Simulation summary

Within vdW-DF2, alpha-BiBO is found to have an elastic stiffness c33 of 113 GPa, an elastic stiffness c44 of 14.4 GPa and an elastic stiffness c66 of 65.2 GPa.
Within vdW-DF3-opt2, L10 iron platinum (P4/mmm, no. 123) is found to have a formation energy from the elements of -0.21 eV atom⁻¹. When it is measured, the formation enthalpy is -45.9 kJ/mol (give or take 0.02).
LiEuPSe4 (Ama2, no. 40) was studied in B3LYP, where its formation energy from the elements equals -1.05 eV atom⁻¹.
Within HSEsol, titanium trisulfide (TiS3) (P2_1/m, no. 11) is found to have a calculated band-gap energy of 0.97 eV. As measured, it has an optical gap of 1.07 eV (at an unstated temperature, from the photocurrent's spectrum, on interconnected ribbons).